rubidium tin hydride Rb2SnH6 [No. 164]
functional: AFQMC
E_coh: 2.172 eV atom⁻¹

Zr4PdZn [P4/mmm]
functional: hybrid DFT (HSE06)
ΔEf: -0.4 eV atom⁻¹

La2AsBi [No. 166]
functional: DFT (PBEsol)
volume per atom: 32 A^3/atom

ZrCu2Hg intermetallic [No. 225], on the lattice of ZrCu2Zn
functional: r²SCAN+SOC
density of states within about 0.2 eV of the Fermi energy: 0.294 states/eV per atom
average vF: 5.819 10⁵ m/s

Rb2PoI6 [I4/m]
functional: DFT (r2SCAN)
frequency of the lowest Γ-point optical mode (negative values denote imaginary frequencies): 14.38 cm⁻¹
ε∞ (isotropic average): 4.553
zero-frequency electronic refractive index (directional average): 2.134

inverse perovskite Sr3PbO, +2% biaxial strain in the (110) plane
functional: PBEsol+D3(BJ)
calculated band-gap energy: 0.0 eV

LiGaTe2 [P3m1], on the lattice of LiAlTe2
functional: PBEsol+D3(BJ)
calculated band-gap energy: 0.0 eV
experimental value: unstrained LiGaTe2 (I-42d): band gap 2.41 eV

Sr2Fe2OS2Cl2 [No. 139], +2% uniaxial strain along [001], other dimensions held
functional: DFT (PBEsol)
frequency of the lowest Γ-point optical mode (negative values denote imaginary frequencies): -57.70 cm⁻¹

Cu3Zn2Al intermetallic [No. 65]
functional: hybrid DFT (HSE06)
density of states within about 0.2 eV of the Fermi energy: 0.157 states/eV per atom

Ti3CN2 [No. 164]
functional: DFT (PBEsol)
basal-plane ρλ: 7.820 10⁻¹⁶ Ω m²
ρλ along the c-axis: 7.497 10⁻¹⁶ Ω m²
νH: 0.212
vL (polycrystal): 10.26 km/s
polycrystalline transverse sound velocity: 6.206 km/s
θD from the mean sound velocity: 964.6 K

iron cobalt germanide Fe3Co4Ge [No. 123], at 8 GPa
functional: DFT (r2SCAN)
density of states within about 0.2 eV of the Fermi energy: 0.302 states/eV per atom
spin polarization near the Fermi level: -0.33 %
largest local spin magnetic moment μ_spin: 3.126 Bohr magnetons

Zn2STe [No. 160]
functional: AM05
calculated band-gap energy: 0.5 eV
experimental value: ZnS0.5Te0.5 (alloy): band gap 2.36 eV

cesium silver antimonide Cs3Ag3Sb2 [No. 166]
functional: DFT (r2SCAN)
volume per atom: 38 A^3/atom

magnesium cadmium zinc telluride Mg3Cd2ZnTe6 [No. 115]
functional: SCAN0
calculated direct band gap: 3.178 eV

KNaCa2Cl2Br4 [No. 38]
functional: DFT (r2SCAN)
ε∞ (isotropic average): 2.844
zero-frequency electronic refractive index (directional average): 1.686

ScSbCr2O6 [No. 146]
functional: DFT (PBEsol)
remark: not the ground state; doubtful: two programs disagree under PBEsol
largest local spin magnetic moment μ_spin: 2.501 Bohr magnetons

Mo4S7Te [No. 160]
functional: M11-L
density of states within about 0.4 eV of the Fermi energy: 0.625 states/eV per atom

mercury zinc sulfide Hg2Zn3S5 [No. 160], -1% uniaxial strain along [11-20]
functional: PBE0
volume per atom: 22 A^3/atom

ZnZr3 intermetallic [No. 194], on the lattice of MgZr3
functional: DFT (r2SCAN)
remark: doubtful
resistivity ρ at 300 K: 180 micro-ohm cm

strontium nickel oxide Sr3NiO4 [No. 167]
functional: PET-OMat-S (machine-learned potential)
Voigt–Reuss–Hill shear modulus: 41.90 GPa
polycrystalline Young's modulus (Hill): 107.3 GPa
elastic tensor component C11: 153.1 GPa
elastic tensor component C12: 63.69 GPa
elastic tensor component C13: 48.15 GPa
elastic tensor component C33: 118.3 GPa

BaZnGa2Al [I-4m2], +2% uniaxial strain along [001]
functional: DFT (r2SCAN)
unit-cell parameter a: 4.425 Å
c-axis lattice parameter: 11.37 Å
D_calc: 5.507 g/cc
mean nearest-neighbour (NN) spacing: 2.812 Å
smallest first-neighbour distance of aluminum: 2.662 Å
d_max from Al to its first coordination shell: 2.662 Å

Be4SeS3 [No. 38]
functional: hybrid DFT (HSE06)
volume per atom: 16 A^3/atom

Ge2S3Te [No. 156]
functional: r²SCAN+rVV10
frequency of the lowest Γ-point optical mode (negative values denote imaginary frequencies): 22.25 cm⁻¹

famatinite-type Cu3AsSe4, +1.5% shear strain between [110] and [001]
functional: PET-MAD-S 1.6 (machine-learned potential)
remark: without LO-TO splitting
highest-frequency Γ mode without LO–TO splitting: 220 cm⁻¹